C12H8O10P2W2 (P-1): theory against experiment

Volume
- calculated, r2SCAN+rVV10: 13.53 Å³/atom
- lab: 13.95 Å³/atom (103 K, diffraction)